Simulation summary

rev-vdW-DF2 gives ZnAl2P2I2 (R3m, no. 160) a density of states N(E) averaged over approximately EF ± 0.4 eV of 0.339 states/eV per atom.
PET-OMAD-S+D3(BJ) (machine-learned potential) predicts that Cd7S4Se3 (R3m, no. 160) has a Hill shear modulus of 14.54 GPa, a Young's modulus (Voigt–Reuss–Hill average) of 40.40 GPa, a C11 of 86.06 GPa, a C12 of 51.02 GPa, a C13 of 45.88 GPa and a C33 of 91.53 GPa.
PBEsol gives PtNiSi4 (R-3m) a cell volume per atom of 14.6 Å^3/atom.
PET-OMat-S (machine-learned potential) gives an atomically thin sheet of WSSe (biaxial in-plane strain ε = -1%) (remark: without LO-TO splitting) a maximum zone-center phonon frequency (no LO-TO splitting) of 413 cm⁻¹.
PBE gives Li8ZrO6 (R-3) (remark: doubtful) an average electron effective mass of 1.82 m₀.
PBEsol gives pyrite-type magnesium ditelluride (Pa-3, no. 205) (under biaxial strain of -1.5% in the (111) plane) (remark: doubtful) a static k value of 14.7.
PBEsol predicts that NiCu3 (Cmmm, no. 65) (+2.4% (100) biaxial strain, out-of-plane dimension fixed) has a computed band-gap energy of 0.00 eV. Experimentally, unstrained Cu0.75Ni0.25 (alloy, Fm-3m) has a band gap of 0 eV (metallic, no gap).
PBE gives SrCN2 (R-3m) (on the lattice of CaCN2) (remark: without LO-TO splitting) a maximum zone-center phonon frequency (no LO-TO splitting) of 2139 cm⁻¹.
PBE+U gives Na4CrF7 (F-43m, no. 216) a lattice parameter a of 9.392 angstrom.
PBE0 gives YBaPI2 (P-6m2, no. 187) (at 6 GPa) a computed smallest direct gap of 2.005 eV.
r2SCAN predicts that RbInS2 (I4/mcm) has a hole effective mass (harmonic mean over directions) of 0.830 m₀.
PBE predicts that ZnSnPbCl6 (P312, no. 149) (remark: doubtful) has a hole effective mass (harmonic mean over directions) of 0.651 m₀.
LDA predicts that Ti3Nb2C2N3 (Imm2, no. 44) (remark: doubtful: it includes the strain energy of another functional's geometry) has a formation enthalpy of -1.40 eV atom⁻¹.
LDA gives LaYGa2O6 (R32, no. 155) (at 5 GPa) an average electron effective mass of 0.51 m₀.
HSE06@PBE predicts that Al3B5N8 (Cm, no. 8) has a computed band-gap energy of 4.68 eV.
SevenNet-l3i5 (machine-learned potential) gives SrSeO4 (strontium selenate) (F-43m, no. 216) a cell volume per atom of 17.8 Å^3/atom. Experiment gives SrSeO4 (P21/c) a volume of 14.52 Å³/atom (diffraction).